Simulation summary

With RPBE, we obtain for fcc Ni a net magnetic moment μ of 0.66 μB/atom. Experimentally, it has a saturation moment per atom of 0.606 μB (extrapolated to 0 K).
Calculations on Cr2TeO6 (P42/mnm) (-0.75% biaxial strain in the (001) plane) with LDA+U (remark: not the ground state) yield a net magnetic moment μ of 0.67 μB/atom.
With PBEsol, we obtain for PdFe5 (P-3m1, #164) (at the lattice parameters of Fe5Ni) a net magnetic moment μ of 2.19 μB/atom.
Calculations on MnY2Be2O7 (P-421m, #113) with PBE+U yield a net magnetic moment μ of 0.25 μB/atom.
Calculations on TiCoF6 (P4/mmm, #123) (P4/mmm chemical order, 67% hetero-pairs) with r2SCAN yield a net magnetic moment μ of 0.38 μB/atom.
Calculations on CuPt2Fe (Pmmm, #47) (-1% uniaxial deformation along [010]) with PBEsol yield a net magnetic moment μ of 0.00 μB/atom.
Calculations on 6H-CoBa3Sb2O9 with r2SCAN yield a net magnetic moment μ of 0.20 μB/atom. Experimentally, it has a saturation moment per atom of 0.1293 μB (single crystal, in a saturating field, along c, 1.3 K, pulsed-field magnetization above the 32.8 T saturation field).
With revPBE, we obtain for Fe3GaO6 (R3, #146) (at the lattice parameters of InFe3O6) a net magnetic moment μ of 0.50 μB/atom.
Calculations on antiperovskite AlGd3C ((001) plane strained biaxially by +1%) with r2SCAN yield a net magnetic moment μ of 4.25 μB/atom.
Calculations on RhRu (Pm-3m, #221) with LDA (remark: doubtful) yield a net magnetic moment μ of 0.00 μB/atom.
With r2SCAN, we obtain for Cr4PbO9 (P2/c, #13) a net magnetic moment μ of 0.71 μB/atom.
With r2SCAN, we obtain for MoPbS4 (Cmmm, #65) a net magnetic moment μ of 0.08 μB/atom.
Calculations on η-Fe5Si3 with PBEsol yield a net magnetic moment μ of 0.97 μB/atom. In the lab, it shows a saturation moment per atom of 0.606 μB (D8_8 (Mn5Si3 type), 0 K).
With PBE+U, we obtain for NiNa2Si2O6 (Fdd2, #43) a net magnetic moment μ of 0.18 μB/atom.
With PBE, we obtain for Ni8FePt7 (Fmmm, #69) (at the lattice parameters of Mn7FeNi8) a net magnetic moment μ of 0.49 μB/atom.
With r2SCAN+rVV10, we obtain for CsCl-type ZrCu a net magnetic moment μ of 0.00 μB/atom.
Calculations on GdB3C3 (R3m, #160) with PBEsol yield a net magnetic moment μ of 1.00 μB/atom.
With vdW-DF-cx, we obtain for VCuRbN2 (P-4m2, #115) a net magnetic moment μ of 0.18 μB/atom.
Calculations on VYO3 (Imma, #74) with PBEsol yield a net magnetic moment μ of 0.40 μB/atom.
With vdW-DF-C09, we obtain for ordered VTa0.5Nb0.5O4 (Pm, #6) (ferromagnetic) a net magnetic moment μ of 0.28 μB/atom.
Calculations on Ga2CoMn (P4/mmm, #123) with PBEsol yield a net magnetic moment μ of 0.56 μB/atom. When Ga2CoMn (Fm-3m) is measured, the saturation moment per atom is 0.335 μB (5 K, magnetometry).
Calculations on HfWFe2 (Pmmm) (on the lattice of HfWRu2) with PBE yield a net magnetic moment μ of 0.55 μB/atom.
With PBE+U, we obtain for Cr2CaF8 (I422, #97) a net magnetic moment μ of 0.55 μB/atom.
With HSE06, we obtain for Cd3Mn2Te5 (R-3m) (spins ferromagnetic) a net magnetic moment μ of 0.96 μB/atom.
With r2SCAN, we obtain for NiCuRbF6 (C2/c, #15) a net magnetic moment μ of 0.00 μB/atom.
With r2SCAN, we obtain for Sn3CoRbO8 (Cm, #8) a net magnetic moment μ of 0.00 μB/atom.
With PBE+U, we obtain for VLiPO5 (Aem2, #39) a net magnetic moment μ of 0.12 μB/atom.
Calculations on B2 CoFe (Pm-3m) (at 3 GPa) with LDA yield a net magnetic moment μ of 2.12 μB/atom. In the lab, CoFe (Pm-3m) at ambient pressure shows a saturation moment per atom of 2.4 μB (nearly complete atomic order).
With PBEsol, we obtain for ErP (Fm-3m, #225) (remark: not the ground state) a net magnetic moment μ of 1.40 μB/atom.
Calculations on Co3Ca4F14 (P-62m, #189) with r2SCAN yield a net magnetic moment μ of 0.14 μB/atom.
Calculations on SnNiRhMn (F-43m, #216) ((111) plane strained biaxially by +2%) with PBEsol yield a net magnetic moment μ of 1.06 μB/atom. Experiment gives unstrained SnNiRhMn (L2_1 Heusler, Fm-3m) a saturation moment per atom of 1.01 μB.
Calculations on RuVBa2O6 (P4/mmm, #123) (applied [100]–[001] shear of +2.4%) with LDA (remark: doubtful) yield a net magnetic moment μ of 0.09 μB/atom.